Formula & Symmetry & Case & Functional & Remark & n & Linear birefringence & observed \\
\hline
rock-salt barium sulfide & Fm$\bar{3}$m, no. 225 & - & HSE06 hybrid DFT & of the electrons alone, at long wavelengths & 2.07 & 0.000 & refractive index = 2.155 (at 589 nm, 298 K) \\
NiTa2O6 & P42/mnm & - & PBEsol+U & of the electrons alone, at long wavelengths, on the crystal relaxed again in that, with a U of 6.2 eV on Ni & 2.38 & 0.113 & - \\
cadmium chromium sulfide thiospinel & - & - & BLYP & of the electrons alone, at long wavelengths & 3.16 & 0.000 & refractive index = 2.84 (polycrystal, at 10000 nm, hot-pressed) \\
defect stannite HgIn$_2$Te$_4$ & - & cell and ions relaxed in r2SCAN+rVV10 & r2SCAN+rVV10 with independent particles and r2SCAN+rVV10's gap & at long wavelengths & 3.24 & 0.0314 & - \\
B1 potassium bromide & - & - & DFT (PBEsol) & of the electrons alone, at long wavelengths & 1.62 & 0.000 & refractive index = 1.56 (at 632 nm) \\
CaF$_2$ (calcium fluoride) & Fm$\bar{3}$m, no. 225 & - & HSE06+D3 & of the electrons alone, at long wavelengths & 1.46 & 0.000 & refractive index = 1.43 (typical value); CaF2 (Fm-3m): size of the birefringence = 0.0025 (evaporated film, from columnar microstructure, optic axis normal to film) \\
ScF$_3$ (scandium fluoride) & Pm$\bar{3}$m, no. 221 & - & r2SCAN+D3 & of the electrons alone, at long wavelengths & 1.46 & 0.000 & refractive index = 1.401 (at 589 nm) \\
2H-tin disulfide & P$\bar{3}$m1, no. 164 & - & BLYP & it relaxed far from the starting structure; of the electrons alone, at long wavelengths & 2.02 & 0.943 & refractive index = 2.16 (along c), size of the birefringence = 0.69 (CdI2 type, single crystal, at 690 nm) \\
Li$_2$B$_4$O$_7$ (LTB) & I4$_1$cd, no. 110 & - & revPBE+D3 & of the electrons alone, at long wavelengths & 1.63 & 0.0638 & refractive index = 1.605 (diomignite, at 589 nm, in the basal plane), size of the birefringence = 0.055 (at 1014 nm) \\
AlSb (aluminum antimonide) & - & - & r2SCAN+rVV10 & of the electrons alone, at long wavelengths & 3.17 & 0.000 & refractive index = 3.2 (cubic, at 5000 nm) \\
olivine lithium magnesium phosphate & - & - & r2SCANh & of the electrons alone, at long wavelengths & 1.59 & 0.0175 & - \\
trirutile-type magnesium tantalate & - & - & HSEsol & of the electrons alone, at long wavelengths & 2.10 & 0.0907 & refractive index = 2.18 (along c, direct focusing in a polarizing microscope) \\
ilmenite magnesium titanate & - & - & r2SCAN0 & of the electrons alone, at long wavelengths & 1.98 & 0.217 & refractive index = 2.19 (geikielite (hexagonal), mean index) \\
α-aluminum oxide & - & structure relaxed at the r²SCAN level & r2SCAN with independent particles and r2SCAN's gap, at 589 nm & - & 1.76 & 0.0113 & refractive index = 1.768 (sapphire, single crystal, at 587.6 nm), size of the birefringence = 0.008 (sapphire, single crystal, at 1053 nm) \\
YAP (yttrium orthoaluminate) & - & - & HSE06 hybrid DFT & of the electrons alone, at long wavelengths & 1.92 & 0.0257 & refractive index = 1.95 (single crystal, at 370 nm, Ce-activated), size of the birefringence = 0.017 (single crystal, at 589 nm) \\
(NH$_4$)$_6$Sb$_4$(SO$_4$)$_3$F$_{12}$ & P3, no. 143 & - & r2SCAN+D3 & of the electrons alone, at long wavelengths & 1.60 & 0.00754 & - \\
α-zinc molybdate & - & - & revPBE & of the electrons alone, at long wavelengths & 1.87 & 0.0934 & - \\
cubic cobalt(II) oxide & Fm$\bar{3}$m, no. 225 & at the r2SCAN-D3 optimized geometry & HSE06 hybrid DFT & D3 may have made this false; on the structure from r²SCAN+D3, of the electrons alone, at long wavelengths & 2.22 & 0.000 & refractive index = 2.3 (at 589 nm) \\
phenakite (beryllium silicate) & - & - & r2SCAN0 & of the electrons alone, at long wavelengths & 1.62 & 0.0145 & refractive index = 1.654 (phenacite, at 589 nm, single listed index), size of the birefringence = 0.016 (phenakite, single crystal, at 589 nm) \\
8H hexagonal perovskite LiBa$_4$Ta$_3$O$_{12}$ & - & - & DFT-LDA & of the electrons alone, at long wavelengths & 2.19 & 0.0631 & - \\
calciotantite (CaTa$_4$O$_{11}$) & - & - & DFT-LDA & of the electrons alone, at long wavelengths & 2.28 & 0.0820 & - \\
BeAlSiO$_4$(OH) & P2$_1$/c, no. 14 & - & DFT (PBEsol) & of the electrons alone, at long wavelengths & 1.71 & 0.0207 & refractive index = 1.655 (euclase, single crystal, at 589 nm, single value), size of the birefringence = 0.019 (euclase, single crystal, at 589 nm) \\
cubic double perovskite barium zinc tungstate & - & - & RPBE & of the electrons alone, at long wavelengths & 2.20 & 0.000 & - \\
eulytine (bismuth orthosilicate) & - & cell and ions relaxed in r2SCAN+rVV10 & r2SCAN meta-GGA & of the electrons alone, at long wavelengths & 2.00 & 0.000 & refractive index = 2.05 (eulytine, at 589 nm) \\